Calculated properties

| Formula | Space group | Case | Theory | Calculated band gap Eg [eV] | experimental value |
|---|---|---|---|---|---|
| wurtzite gallium(III) arsenide | - | - | HISS | 1.8 | GaAs (F-43m): band gap 1.42 eV (300 K) |
| La2O2ClI | P4mm | - | MS2 | 3.9 | - |
| ordered Mg0.75Cd0.25O | R-3m, No. 166 | same cell size and shape as Mg3ZnO4 | M06-SX | 4.9 | - |
| Ba4Hf3O10 | I4/mmm | +1.5% shear strain between [100] and [001] | hybrid DFT (HSE06) | 5.2 | - |
| hexagonal delafossite ScCuO2 | - | +1% axial strain in the [0001] direction | DD-r2SCANH | 4.1 | unstrained ScCuO2 (3-layer polytype, R-3m): optical gap 3.88 eV (powder, UV-vis absorption spectra) |
| Sr2PtO4 | Cmmm | on the lattice of Ca2PtO4 | DD-r2SCANH | 3.4 | - |
| YSc2GaN4 | Pmmm, No. 47 | same cell size and shape as YSc2InN4 | HSEsol | 1.6 | - |
| ordered Hf2In0.5Ga0.5O | P-6m2, No. 187 | - | r2SCAN+D3(BJ) | 0.0 | - |